First-principles data

| Formula | Symmetry | System | Method | Remark | Result | lab value |
|---|---|---|---|---|---|---|
| Nb2Pt | I4/mcm, tetragonal | - | DFT-r2SCAN | - | volume 18 Å³/atom | - |
| BaPdAs | P-6m2, hexagonal | - | DFT-HSE06 | - | calculated band gap 0.0 eV | - |
| BeZnCd4Se6 | Cm, monoclinic | - | DFT-HSE06 | - | bulk modulus 56 GPa | - |
| Mo2O2IBr3 | P1, triclinic | - | rVV10 | doubtful: it relaxed to a cell whose proportions differ from the given one's by over 8% | formation energy -1.3 eV/atom | - |
| NaInH4 | Cmcm, orthorhombic | - | DFT-r2SCAN | - | density 2.627 g/cm³; mean distance to the nearest neighbour 1.849 Å; lattice constant a 7.322 Å; lattice constant b 6.772 Å; lattice constant c 7.232 Å; mean distance from the In site to its 4 nearest neighbours 1.768 Å | - |
| CrTiSiC3 | P3m1, trigonal | - | vdW-DF2 | - | formation energy -0.1 eV/atom | - |
| InGa3Al2N6 | Cm, monoclinic | - | PBEsol+D3 | - | electron effective mass 0.18 m_e | - |
| ordered Cd0.2Zn0.8Se | R3m, rhombohedral | on the lattice of CdZn4S5 | TPSSh | - | calculated smallest direct gap 2.146 eV | Cd0.2Zn0.8Se (alloy, zincblende, F-43m): band gap = 2.37 eV (film, 300 K, spectroscopic ellipsometry) |
| Cd3ZnS3Se | Pm, monoclinic | - | MACE-MPA-0 (machine-learned potential) | - | volume 26 Å³/atom | - |
| MgAs4O8 | P-1, triclinic | - | DFT-r2SCAN | doubtful | hole mass (harmonic mean over directions) 1.514 m_e | - |
| cubic boron arsenide | F-43m, cubic | +3% uniaxial strain along [001] | DFT-PBEsol | - | volume 14 Å³/atom | unstrained BAs (F-43m): volume = 13.63 Å³/atom (diffraction) |
| Hf4Al | I4/m, tetragonal | - | r²SCAN+D3(BJ) | - | density of states within about 0.2 eV of the Fermi level 1.100 states/eV per atom | - |
| CsOsF6 | R-3 | - | DFT-PBEsol | - | largest spin moment on one atom 1.588 μB | - |
| La7GaO12 | P1, triclinic | - | DFT-r2SCAN | - | volume 16 Å³/atom | - |
| KCaAs | P4/nmm, tetragonal | - | DFT-PBEsol | - | formation energy -0.8 eV/atom | - |
| BaSrMgAs2 | Cmc2_1, orthorhombic | at 1 GPa | HISS+SOC | - | calculated band gap 1.7 eV | - |